DFT results

We ran Stillinger-Weber (force field) on an ultrathin sheet of ordered MoSe₀.₅S₁.₅ (biaxial in-plane strain ε = +0.8%) and found that its energy relative to the unstrained cell is 1.438 meV/atom and its mean in-plane stress, positive in tension is 0.988 N/m. We ran PBEsol on bismuth ruthenium iron oxide (Bi₂RuFeO₆) [P4/mmm, no. 123] and found that its lattice constant a is 5.554 Å, its lattice constant c is 3.839 Å, its density is 9.407 g/cm³ and its mean distance to the nearest neighbour is 2.102 Å. As measured, Zr3N4 (phase not stated) has a band gap of 2.2 eV (approximate value). We ran r²SCAN on Zr₃N₄ (zirconium(IV) nitride) [I4̄3d, no. 220] and found that its calculated band gap is 1.89 eV. We ran MACE-MPA-0+D3(BJ) (machine-learned potential) on scandium bismuth aluminum oxide (ScBi₂AlO₆) [P6̄m2, no. 187] and found that its lowest optical phonon at the zone centre (negative if imaginary) is 50.57 cm⁻¹. We ran r²SCAN on ordered Sn₀.₄Si₀.₆O₂ [C2, no. 5] and found that its volume is 26.0 Å³ per atom. When Sc₂O₂Se [I4/mmm, no. 139] is calculated with LDA (remark: without LO-TO splitting), the top optical phonon is 627 cm⁻¹. When ordered Sn₀.₅Ge₀.₅ [P6₃mc, no. 186] ((112̄0) in-plane biaxial strain of +2.4%) is calculated with SCAN (remark: without LO-TO splitting), the top optical phonon is 230 cm⁻¹. We ran SevenNet-0 (machine-learned potential) on BaSrTi₂O₆ (BST50) [P4/mmm, no. 123] (P4/mmm ordering, 67% unlike pairs) and found that its volume is 12.7 Å³ per atom. When yttrium scandium indium nitride (YScInN₃) [C2/m, no. 12] (at 16 GPa) is calculated with r²SCAN, the mean electron mass is 0.42 electron masses. We ran WC on intermetallic YPtGa [P6̄2m, no. 189] and found that its calculated band gap is 0.00 eV. When Cd₆TeS₃Se₂ [Cm, no. 8] ((001) in-plane biaxial strain of -1%) is calculated with Stillinger-Weber (force field), the volume is 26.8 Å³ per atom. When ordered Hf₀.₅Zr₀.₅O₂ [I4₁/a, no. 88] is calculated with PBEsol, the volume is 10.9 Å³ per atom. We ran vdW-DF-C09 on intermetallic Ti₃NbCo₁₂ [Cmmm, no. 65] (at 10 GPa) and found that its density of states within about 0.4 eV of the Fermi level is 1.185 states/eV per atom. When SrCaTi2O6 [Cmmm] (-2% biaxial strain in the (001) plane) is calculated with SevenNet-l3i5 (machine-learned potential), the energy relative to the unstrained cell is 8.638 meV/atom and the mean in-plane stress, positive in tension is -5.761 GPa. We ran r²SCAN on MgSnSiO₅ [Amm2, no. 38] (+2.4% [001] uniaxial strain) and found that its lattice constant a is 9.805 Å, its lattice constant b is 3.649 Å, its lattice constant c is 9.992 Å, its density is 4.665 g/cm³, its mean distance to the nearest neighbour is 1.873 Å and its shortest distance from Si to its first shell of neighbours is 1.694 Å. When TaNbO5 [Pmc21] (+0.75% uniaxial strain along [010]) is calculated with PET-OMAD-S (machine-learned potential), the volume is 17.6 Å³ per atom. When AgInSeS [I2₁2₁2₁, no. 24] ((010) in-plane biaxial strain of +2%) is calculated with PET-MAD-S 1.6+D3(BJ) (machine-learned potential), the volume is 25.9 Å³ per atom. When lithium chromium iron oxide (Li₅Cr₂Fe₅O₁₂) [C2, no. 5] is calculated with PBE+U, the energy of formation is -2.01 eV per atom. We ran PET-OMAD-S (machine-learned potential) on yttrium indium aluminum nitride (Y₂InAlN₄) [P2/m, no. 10] and found that its volume is 12.3 Å³ per atom. When TaN (ε, P-62m) is measured, the Young's modulus is 575.65 GPa (293 K). We ran PET-OMAD-S (machine-learned potential) on theta-tantalum nitride [P6̄m2, no. 187] and found that its shear modulus (Hill average) is 199.5 GPa, its Young's modulus (Hill average) is 494.1 GPa, its elastic constant C11 is 566.5 GPa, its elastic constant C12 is 181.5 GPa, its elastic constant C13 is 161.2 GPa and its elastic constant C33 is 703.2 GPa. In experiments on ScFe2 (P63/mmc), the net moment is 0.773 μB/atom (at 4 K, from magnetisation isotherms, on a powder). When hexagonal Laves phase ScFe₂ ((101̄0) in-plane biaxial strain of -1%) is calculated with LDA, the net moment is 0.87 μB per atom. When Mg₂PBr [P3m1, no. 156] ((0001) in-plane biaxial strain of -3.6%) is calculated with HSE06@PBE, the calculated smallest direct gap is 2.310 eV. When Cs5RbI6 [P2/m] is calculated with WC, the lowest optical phonon at the zone centre (negative if imaginary) is 32.08 cm⁻¹. When ScB₅N₆ [P6̄m2, no. 187] (at the lattice parameters of AlB₅N₆) is calculated with PBE (remark: doubtful), the density of states within about 0.4 eV of the Fermi level is 0.088 states/eV per atom. Experiment gives NiFe (alloy, Fm-3m) an ordered moment of 2.6 μB (for Fe, neutron diffuse scattering). When L10 NiFe [P4/mmm] is calculated with optB88-vdW, the density of states within about 0.2 eV of the Fermi level is 0.642 states/eV per atom, the mean Fermi velocity is 4.353 10⁵ m/s, the spin polarisation near the Fermi level is -29.11 % and the largest spin moment on one atom is 2.500 μB. Experiment gives LiBr (rock-salt, Fm-3m) at ambient pressure a = 5.5 Å (powder X-ray diffraction) and a density of 3.46 g/cm³. We ran r²SCAN on rock-salt LiBr [Fm-3m] (at 6 GPa) and found that its lattice constant a is 5.192 Å, its density is 4.122 g/cm³, its mean distance to the nearest neighbour is 2.596 Å, its shortest distance from Li to its first shell of neighbours is 2.596 Å, its longest distance from Li to its first shell of neighbours is 2.596 Å and its change in volume is -13.89 %. We ran PBE on intermetallic NiCu [R3̄m, no. 166] and found that its Drude plasma energy (along c) is 5.068 eV, its resistivity times mean free path, ρλ (mean over directions) is 6.537 10⁻¹⁶ Ω m², its resistivity times mean free path, ρλ (in the basal plane) is 5.705 10⁻¹⁶ Ω m² and its resistivity times mean free path, ρλ (along c) is 9.229 10⁻¹⁶ Ω m². When Zn₆S₅Te [Cm, no. 8] is calculated with HSE06@PBE, the calculated smallest direct gap is 1.640 eV. We ran PBEsol on Ta2ZrTiO8 [Pmm2] and found that its energy of formation is -2.86 eV per atom. When AuScNI [R3m, no. 160] (at the lattice parameters of AuGaNI) is calculated with LDA (remark: doubtful: it relaxed to a cell whose proportions differ from the given one's by over 8%), the calculated band gap is 0.00 eV. When barium calcium hafnium oxide (BaCaHf₂O₆) [P4/mmm, no. 123] is calculated with PW91 (remark: doubtful), the hole mass (harmonic mean over directions) is 1.262 m_e. We ran PBEsol on potassium platinum fluoride (K₂PtF₄) [I4/mmm, no. 139] (at the lattice parameters of K₂NiF₄) and found that its mean distance to the nearest neighbour is 2.170 Å and its mean distance from the Pt site to its 6 nearest neighbours is 2.070 Å.